First-principles data

Compound, Symmetry, System, Functional, Remark, Result, experiment
cristobalite-type AlPO4, I-4, -1% biaxial strain in the (001) plane, HSE, -, strain normal to the (001) plane 0.460 %, -
ScTiSnN, P-6m2, -, GGA-PBEsol, -, volume 15 Å³ per atom, -
ZnO, P3m1, -, r²SCAN, without LO-TO splitting, highest zone-center phonon frequency 560 cm⁻¹, "ZnO (P63mc): highest zone-centre phonon 552 cm⁻¹ (the silent B1 mode, at 10 K, by inelastic neutron scattering, on a single crystal)"
ErScO2, R-3m, -, r²SCAN, -, density of states within about 0.2 eV of the Fermi level 1.335 states/eV per atom; mean Fermi velocity 0.815 10⁵ m/s; spin polarisation near the Fermi level -87.89 %; largest spin moment on one atom 2.750 μB, -
LiInS2, P-4m2, -, PET-OMat-S (machine-learned potential), -, bulk modulus 39 GPa, -
BaSrH3Br, C2/m, -, r²SCAN+D3(BJ), -, volume 20 Å³ per atom, -
SnTaNbS6, Cm, -, GGA-PBEsol, -, formation energy -0.7 eV per atom, -
BaPtP2, P2/m, -, GGA-PBEsol, -, bulk modulus 77 GPa, -
SrAgF4, I4/mcm, -, r²SCAN+SOC, -, density of states within about 0.4 eV of the Fermi level 0.453 states/eV per atom, -
SiC, P-4m2, -, PET-OMAD-S (machine-learned potential), -, volume 11 Å³ per atom, SiC (R3m): volume 10.33 Å³/atom (diffraction)
Sc3Zr, Cmmm, -, r²SCAN, doubtful, electron-phonon coupling constant λ 0.868; electrons' mean free path at 300 K 1.301 nm, -
Ti3Ni2In, P4/mmm, -, HISS, -, volume 15 Å³ per atom, -